Computed values

compound & space group & system & expt. & functional & remark & result \\
\hline
MgCdZnSe3(010) slab & Imm2, orthorhombic & t_film = 8.3 Å & - & HISS & - & ionization potential 6.76 eV \\
Ta2S3 & P21/m & (110) surface, 5.7 Å film & - & GGA-PBEsol & - & work function 4.55 eV \\
Sr2Pt4PdGa3 & P-4m2, tetragonal & - & - & WC & - & density of states within about 0.4 eV of the Fermi level 0.456 states/eV per atom \\
Cd2Zn2Se3Te & Pm & neutral Te-on-Cd antisite (site 3 of 4), 32-atom cell, from the pure elements & - & GGA-PBEsol & doubtful & defect formation energy 2.72 eV \\
Fe3CoSi4 & R3 & neutral Si-on-Co antisite, 32-atom cell & - & AM05 & - & density of states within about 0.4 eV of the Fermi level 0.663 states/eV per atom; spin polarisation near the Fermi level -11.10 %; net spin moment of the cell 3.784 μB; largest spin moment on one atom 0.459 μB \\
Fr2PtI6 & - & film with its surfaces parallel to the (111) planes, slab thickness of about 13 Å, indexed in the ordered cell, Fr atoms nearest the surface replaced with Cs & - & r²SCAN & - & electron affinity 4.69 eV \\
CsPbCl2Br & P4/mbm, tetragonal & - & - & SCAN+rVV10 & doubtful: it includes the strain energy of another functional's geometry & energy of formation -1.70 eV per atom \\
Ni6TiGe4 & P-6m2, hexagonal & - & - & HSE & - & calculated band gap 0.00 eV \\
TaPO5 & P4/nmm, tetragonal & arsenic on the phosphorus site, 1 out of 8 & - & GGA-PBEsol & - & substitution energy 4.18 eV \\
Ti5Nb2(001) slab & C2/c, monoclinic & t_film = 10.7 Å & - & r²SCAN & doubtful: the cells may differ in a second way, such as a distortion that only some of them made, so their differences needn't come from the stated change & density of states within about 0.2 eV of the Fermi level 1.263 states/eV per atom \\
SrIrZnO5 & C2/c & neutral Sr-on-Zn antisite, 32-atom cell, from the pure elements & - & MACE-MPA-0 (machine-learned potential) & - & defect formation energy -1.33 eV \\
Li3Ba2TaN4(001) slab & C2/c, monoclinic & t_film = 14.4 Å & - & r²SCAN & - & surface energy 0.94 J/m² \\
V3GaN & Cmcm, orthorhombic & neutral missing vanadium atom (site 1 of 2), 30 atoms per supercell, pure elements as reference & - & r2SCAN+D3(BJ) & - & defect formation energy 2.38 eV \\
HfO2 & C2/m & (100) surface, 10.3 Å film & bulk HfO2 (monoclinic, P21/c): smallest direct gap = 5.61 eV (powder, 300 K, diffuse reflectance) & HSE & - & calculated smallest direct gap 5.693 eV \\
LaPdAgSn2(100) slab & P4/nmm, tetragonal & t_film = 9.1 Å & - & r2SCAN+SOC & doubtful: it includes the strain energy of another functional's geometry & surface energy 1.03 J/m² \\
TiCuAl6 & Cmmm, orthorhombic & neutral copper antisite on the titanium site, 32 atoms per supercell, pure elements as reference & - & r2SCAN+rVV10 & - & defect formation energy 1.82 eV \\
ZrNiSi & I4/mmm & (001) surface, 6.5 Å film & - & optB86b-vdW & - & work function 3.27 eV \\
Ba5ZnIn2 & Pbam, orthorhombic & - & - & r²SCAN & - & volume 41.7 Å³ per atom \\
Ti3Se4 & P63/m & Ir substituting for Ti, 1 in 12 & - & r²SCAN & - & density of states within about 0.4 eV of the Fermi level 0.661 states/eV per atom \\
V6IrNi & Pm-3, cubic & - & - & optPBE-vdW & - & density of states within about 0.4 eV of the Fermi level 1.046 states/eV per atom \\
TaNb2Si5Ge & P1, triclinic & - & - & r²SCAN & - & bulk modulus 183 GPa \\
Ti4TaNb3Ru8 & R-3m, rhombohedral & - & - & TASK & - & density of states within about 0.4 eV of the Fermi level 1.028 states/eV per atom \\
Hf6CoPd2 & Amm2, orthorhombic & - & - & GGA-PBEsol & - & elastic Debye temperature 198.3 K \\
WInO4 & I41/a, tetragonal & - & - & r²SCAN & - & density 8.256 g/cm³; mean distance to the nearest neighbour 1.976 Å; lattice constant a 9.481 Å; lattice constant c 6.491 Å; mean distance from In to its 6 nearest neighbours 2.187 Å \\
NiPt & P2/m & - & Ni0.5Pt0.5 (alloy, Fm-3m): ordered moment = 0.28 μB (for Ni, magnetic diffuse neutron scattering) & HSE & - & density of states within about 0.4 eV of the Fermi level 0.342 states/eV per atom; spin polarisation near the Fermi level -19.95 %; largest spin moment on one atom 1.291 μB \\
MoCuAl4 & I4/mmm, tetragonal & - & - & DFT-LDA & - & density of states within about 0.4 eV of the Fermi level 0.181 states/eV per atom \\
TiVO4 & Pmc21, orthorhombic & bismuth on the vanadium site, 1 out of 4 & - & PBEsol+DMFT & - & largest lasting moment of a d shell in the paramagnet 0.960 μB; largest instantaneous moment of a d shell 1.598 μB \\
ordered HfS0.2Se1.8 & Cm, monoclinic & freestanding sheet, layer count 1 & - & HSE06+D3(BJ) & - & calculated smallest direct gap 1.486 eV \\
kieserite-type H2MnSeO5 & - & bismuth on the manganese site, 1 out of 4 & - & DFT-LDA & not the ground state; doubtful & calculated widest gap near the Fermi level 0.603 eV \\
ScPt2Zn & P4/mmm & - & - & PET-OMAD-S (machine-learned potential) & - & lowest optical phonon at the zone centre (negative if imaginary) 95.58 cm⁻¹ \\
NaHf2N3 & P-3m1, trigonal & - & - & r²SCAN & - & calculated widest gap near the Fermi level 2.326 eV; calculated gap between filled and empty levels 2.326 eV \\
gamma′-Fe3NiN & - & copper on the nickel site, 1 out of 8 & - & HSE & - & net spin moment of the cell 73.05 μB; largest spin moment on one atom 2.982 μB \\